Calculated properties

crystal; space group; case; method; atomic volume [Å³/atom]; measured
orthorhombic CsCu2Cl3; Cmcm, orthorhombic; +1.6% equibiaxial strain in (001); PBEsol; 26; unstrained CsCu2Cl3 (Cmcm): volume 26.32 Å³/atom (diffraction)
monoclinic BiSb3Te6; Pm, monoclinic; -3% uniaxial strain parallel to [010]; PET-OMat-S+D3(BJ) (machine-learned potential); 32; -
Cd3S2Se; P3m1; -1% biaxial strain in the (10-10) plane; Stillinger-Weber (force field); 25; -
orthorhombic ordered Si1.5Ge0.5C; Imm2, orthorhombic; -; PET-MAD-S 1.6 (machine-learned potential); 13; -
trigonal CrTiNbN3; P3m1, trigonal; -1% equibiaxial strain in (0001); PBE; 10; -
Sc2AlN3; I4/mmm; +1% uniaxial strain along [110]; r2SCAN; 11; -
monoclinic ZrGe2SiO8; C2, monoclinic; -; MACE-MPA-0 (machine-learned potential); 18; -
orthorhombic BeSiCO; I212121, orthorhombic; -; MACE-MPA-0 (machine-learned potential); 9; -